DFT results

Crystal; Space group; System; Functional; Remark; Result; measured
LuCo2Ge2; I4/mmm; -3% uniaxial strain along [001]; HISS; -; "DOS within ~0.2 eV of EF 0.185 states/eV per atom; E(ε) − E(0) 10.07 meV atom⁻¹; σ (uniaxial, tension positive) -7.377 GPa"; -
ZrTi2O6 (zirconium titanium oxide); Cm, no. 8; 2.5 GPa; r2SCAN; without LO-TO splitting; highest Γ-point phonon frequency 817 1/cm; -
ZnInGaTe4 (zinc indium gallium telluride); I-4, no. 82; -; r2SCAN+D3(BJ); -; formation energy per atom -0.5 eV per atom; -
ZrNbAl intermetallic; P63/mmc, no. 194; -; HSE06; -; "elastic stiffness c33 307.6 GPa; elastic stiffness c44 62.91 GPa; Poisson's ratio (Voigt–Reuss–Hill average) 0.270; longitudinal sound velocity vl (polycrystalline) 6.168 km/s; shear sound speed (polycrystalline) 3.460 km/s; Debye temperature from elastic constants 432.8 K"; -
CdBiO2I; I4mm, no. 107; -; r2SCAN; -; average volume per atom 21 Å³ per atom; -
GaAlB3N5; R3m; +1.5% biaxial strain in the (0001) plane; r2SCAN; -; static dielectric constant 10; -
wurtzite gallium phosphide; P63mc, no. 186; -; HSE06; -; theoretical Eg 2.2 eV; GaP (wurtzite, P63mc): band gap 2.13 eV (nanostructure, 4 K)
YGe2NbO8; I-4, no. 82; -; CAM-B3LYP; -; B0 219 GPa; -
CaInO6I; P312, no. 149; -; B3LYP; without LO-TO splitting; highest Γ-point phonon frequency 688 1/cm; -
Sn3SSe5; P3m1, no. 156; 2 GPa; rVV10; -; average volume per atom 25 Å³ per atom; -
Ni2PdSi2 (nickel palladium silicide); P4/mbm, no. 127; -; HSE06; -; average volume per atom 12 Å³ per atom; -
Al4NP2As; Pm, no. 6; -; PBEsol; -; B0 95 GPa; -
solid hydrogen peroxide (HO); P41212, no. 92; (110)-plane biaxial strain: +2.4%; DD-r2SCANH; -; theoretical smallest direct gap 10.60 eV; -
Pb2Sn2S3Se; R-3m, no. 166; -; PBEsol; -; lowest zone-centre optic mode frequency (negative when imaginary) 39.54 1/cm; -
CdMgSSe; P-4m2, no. 115; -; rev-vdW-DF2; -; theoretical Eg 1.6 eV; -
NbRu2Al intermetallic; Fm-3m, no. 225; [001] axis strained uniaxially by -0.8%; r2SCAN; -; "ρ_calc 9.213 g/cm3; average nearest-neighbor distance 2.661 angstrom; shortest center-to-vertex distance in the Ru coordination polyhedron 2.661 angstrom; maximum distance from Ru to its first-shell neighbors 2.661 angstrom; average transverse strain 0.205 %"; -